| Formula | Space group | System | Functional | Remark | Result | experimental value |
|---|---|---|---|---|---|---|
| hexagonal MgCsCl3 | P6_3/mmc | +0.75% uniaxial deformation along [0001] | PBE | - | lowest optical phonon frequency at Γ (imaginary shown as negative) 28.05 cm^-1; average electronic part of the relative permittivity 2.616; direction-averaged n(0) 1.618; birefringence (ne − no) 0.017 | - |
| trigonal NbSiC2 | P3m1 | -2% uniaxial deformation along [11-20] | PET-OMAD-S (machine-learned potential) | - | strain energy 4.221 meV per atom; tension-positive uniaxial stress -5.539 GPa | - |
| TiMoS5 | Pmn21 | - | PBE | doubtful: it includes the strain energy of another functional's geometry | E_f -0.5 eV atom⁻¹ | - |
| Pb2HfTiO6 | R3m | - | MACE-MPA-0 (machine-learned potential) | - | lowest optical phonon frequency at Γ (imaginary shown as negative) -30.69 cm^-1 | - |
| Sr2PbTiO6 | P4/mmm | - | PBEsol | - | E_f -2.4 eV atom⁻¹ | - |
| LaNi2Si2 | I4/mmm | - | r2SCAN | - | density of states N(E) averaged over approximately EF ± 0.2 eV 0.741 states/eV per atom | - |
| orthorhombic ordered Mg0.5Zn0.5O | Pmc2_1 | +2% uniaxial deformation along [100] | rigid-ion Morse (force field) | without LO-TO splitting | ω_max(Γ) 636 cm^-1 | - |
| Ti2N2FBr | - | 2D sheet | PBEsol | doubtful | lowest optical phonon frequency at Γ (imaginary shown as negative) -132.9 cm^-1 | - |
| tetragonal FeMn | P4/mmm | constrained to the MnGa lattice | LDA (VWN) | - | total magnetic moment per atom 2.1 μB/atom | - |
| Ga8PAs6Sb | Pmm2 | +2% biaxial strain in the (001) plane, other dimensions held | HSE06@PBE | - | theoretical electronic band gap 0.8 eV | - |
| orthorhombic V2ZrHfSi4 | Pmm2 | - | PBEsol | - | E_f -0.5 eV atom⁻¹ | - |
| orthorhombic Ta2NbHfSi2 | Amm2 | pressure: 6 GPa | r2SCAN | - | cell parameter a 4.536 Å; cell length b 3.549 Å; c 12.23 Å; crystal density 11.63 g cm⁻³; nearest-neighbor distance averaged over all atoms 2.580 Å; avg. NN distance at the Hf site (10 neighbors) 2.859 Å | - |
| Ti2V | P-6m2 | - | PBEsol | - | atomic volume 15 Å³/atom | - |
| tetragonal Al2Ga3InP6 | P-4m2 | - | PET-OMat-S (machine-learned potential) | - | B0 75 GPa | - |
| wurtzite GaAs | P6_3mc | ε_biax = +2% in the (10-10) plane, all other strains zero | Tersoff (force field) | without LO-TO splitting | ω_max(Γ) 331 cm^-1 | GaAs (P63mc): highest zone-centre phonon = 267 cm⁻¹ (nanostructure, Raman scattering at room temperature) |
| cubic TiSrO3 | Pm-3m | (111)-plane biaxial strain: -2% | LDA | - | theoretical electronic band gap 1.8 eV | unstrained TiSrO3 (Pm-3m): band gap = 3.2 eV (bulk) |
| L12 PdCu3 | Pm-3m | - | PBEsol | doubtful | average Fermi velocity 6.187 10⁵ m/s | - |
| orthorhombic ordered Nb0.5Ta0.5Si | Amm2 | - | PBE | - | atomic volume 16 Å³/atom | - |
| NaMnH3 | Pm-3m | +0.75% biaxial strain in the (111) plane | HSE06 | not the ground state | total magnetic moment per atom 0.0 μB/atom | - |
| trigonal VTiS4 | P-3m1 | constrained to the TiSnS4 lattice | PBE+D3(BJ) | - | nearest-neighbor distance averaged over all atoms 2.441 Å; avg. NN distance at the V site (6 neighbors) 2.428 Å | - |
| tetragonal HfSi5N8 | I-4 | - | HSE06@PBE | - | theoretical smallest valence-to-conduction band gap at the same k-point 4.847 eV | - |
| MgZn6O7 | Imm2 | - | MACE-MPA-0 (machine-learned potential) | - | E_f -1.7 eV atom⁻¹ | - |
| trigonal Al2Ga | P-3m1 | -1.5% uniaxial deformation along [0001] | PBE | - | density of states N(E) averaged over approximately EF ± 0.2 eV 0.395 states/eV per atom; average Fermi velocity 14.14 10⁵ m/s | - |
| tetragonal TiZrBa2O6 | P4/mmm | - | PET-MAD-S 1.6 (machine-learned potential) | - | atomic volume 14 Å³/atom | - |